First-principles data

Calculations on Au4Cu3 (space group Immm) with HSE yield a formation energy of -0.08 eV/atom.
With HSE06+D3, we obtain for C8H8ClNO6 (space group #2) (pressurized to 6 GPa) a calculated smallest direct gap of 3.758 eV and a hole mass (harmonic mean over directions) of 2.771 m_e.
Calculations on V5MnFe4 (space group P4/mmm) with SevenNet-l3i5 (machine-learned potential) yield a shear modulus (Hill average) of 20.43 GPa, a Young's modulus (Hill average) of 59.23 GPa, an elastic constant C11 of 261.7 GPa, an elastic constant C12 of 178.8 GPa, an elastic constant C13 of 169.6 GPa and an elastic constant C33 of 217.1 GPa.
Calculations on ZrIr6Al (space group #123) (+1% uniaxial deformation along [001]) with PET-MAD-S 1.6 (machine-learned potential) yield a volume of 14.9 Å³/atom.
Calculations on WAlGe (space group #107) with GGA-PBEsol yield a volume of 14.9 Å³/atom.
With r²SCAN, we obtain for CuAlS2 (space group #43) a volume of 18.3 Å³/atom. Experimentally, CuAlS2 (I-42d) has a volume of 18.38 Å³/atom (diffraction).
Calculations on ThCuPO (space group #129) (under biaxial strain of -2% in the (110) plane) with r²SCAN yield a reflectance at 589 nm of 41.36 %, a refractive index at 589 nm of 4.300, an extinction coefficient at 589 nm of 1.115, a refractive index at 193 nm of 2.506 and an extinction coefficient at 193 nm of 1.691.
Calculations on GaVO4 (space group #63) (-1.5% uniaxial deformation along [100]) with DD-RSH-CAM yield a calculated band gap of 6.44 eV.
Calculations on zeta′-Au5Sn (under biaxial strain of -1.5% in the (0001) plane) with r2SCAN+rVV10 (remark: doubtful: the k-mesh, or the interpolation on it, may be too coarse) yield a density of states within about 0.2 eV of the Fermi level of 0.254 states/eV per atom.
Calculations on FeTeCl7 (space group #1) (pressurized to 2 GPa) with r2SCAN0 yield a magnetic moment of 0.56 μB/atom.
Calculations on Hg4SnSe5 (space group #166) with TASK (remark: doubtful) yield a density of states within about 0.2 eV of the Fermi level of 0.238 states/eV per atom.
With GGA-PBEsol, we obtain for Rb2MnFeC6N6 (space group #225) (+0.5% uniaxial deformation along [111]) a volume of 15.1 Å³/atom.
With r²SCAN, we obtain for Hf2TiO5 (space group #36) (pressurized to 2 GPa) a volume of 13.5 Å³/atom.
With r2SCAN+D3(BJ), we obtain for NaHSe (space group #129) a volume of 20.7 Å³/atom.
Calculations on FeCoRuGe (space group P3m1) (P3m1 order with 33% unlike pairs) with HISS yield a magnetic moment of 1.26 μB/atom. Experiment gives FeCoRuGe (F-43m) a saturation moment per atom of 1.25 μB (5 K, isothermal magnetisation).
Calculations on Cd2GaBiO6 (space group #146) with vdW-DF2 yield an elastic constant C44 of 41.44 GPa, a Poisson's ratio (Hill average) of 0.312, a longitudinal speed of sound in a polycrystal of 4.856 km/s, a transverse speed of sound in a polycrystal of 2.536 km/s and an elastic Debye temperature of 353.2 K.
With DFT-LDA, we obtain for CaO2 (space group I4/mmm) (at 8 GPa) a calculated smallest direct gap of 2.562 eV.
Calculations on Cu4In2Sn (space group R-3m) (at 12 GPa) with rSCAN yield a density of states within about 0.2 eV of the Fermi level of 0.314 states/eV per atom.
Calculations on InB3AsSb3 (space group Amm2) with MACE-MPA-0 (machine-learned potential) yield a volume of 20.8 Å³/atom.
With GW (G0W0 from HSE06), we obtain for AgCdAlTe3 (space group Cm) (+1.6% biaxial strain in the (001) plane, other dimensions held) a calculated smallest direct gap of 1.538 eV.
Calculations on CsKMg2BiSb (space group Aem2) with HSE yield a calculated band gap of 1.25 eV.
With MACE-MPA-0 (machine-learned potential), we obtain for Sn2ZrO4 (space group #135) a volume of 17.9 Å³/atom.
Calculations on WAl4 (space group #87) with GGA-PBEsol (remark: doubtful: the cell is unstable against strain in DFT) yield an elastic constant C11 of 138.7 GPa, an elastic constant C12 of 173.7 GPa, an elastic constant C13 of 94.32 GPa, an elastic constant C33 of 213.5 GPa and an elastic constant C44 of 54.75 GPa.
With r²SCAN, we obtain for PbTiGe2O7 (space group C2) (on the lattice of CaTiGe2O7) (remark: doubtful) an electron effective mass of 3.59 m_e.
Calculations on C16H10HgN4S4 (space group #5) with r2SCAN+D4 yield a calculated band gap of 2.73 eV.
With r²SCAN, we obtain for MnFeGe (space group Pmmn) (at 2 GPa) a longest distance from Mn to its first shell of neighbours of 3.147 Å and a change in volume of -1.582 %.
Calculations on Fe2Pd2Ni3 (space group #12) with PET-OMat-S (machine-learned potential) (remark: without LO-TO splitting) yield a highest zone-center phonon of 263 cm-1.
With r²SCAN, we obtain for Hf3Pd2Al3 (space group #189) a formation energy of -0.56 eV/atom.
Calculations on Tl2SnCl6 (space group #225) (under biaxial strain of +0.75% in the (001) plane) with HSE06@PBE yield a calculated smallest direct gap of 3.649 eV.
With GGA-PBEsol, we obtain for Cs4CrSiBr12 (space group #166) a formation energy of -1.35 eV/atom.
With rSCAN, we obtain for hexagonal-diamond Ge (space group P63/mmc) (+3% biaxial strain in the (11-20) plane) a volume of 24.0 Å³/atom. In experiments on unstrained Ge (Fd-3m), the volume is 22.64 Å³/atom (298 K, diffraction).
Calculations on rock-salt HgTe (space group #225) (pressurized to 2 GPa) with r²SCAN yield a calculated band gap of 0.00 eV. As measured, HgTe (phase not stated) at ambient pressure has a band gap of 0.0 eV (zero-gap material).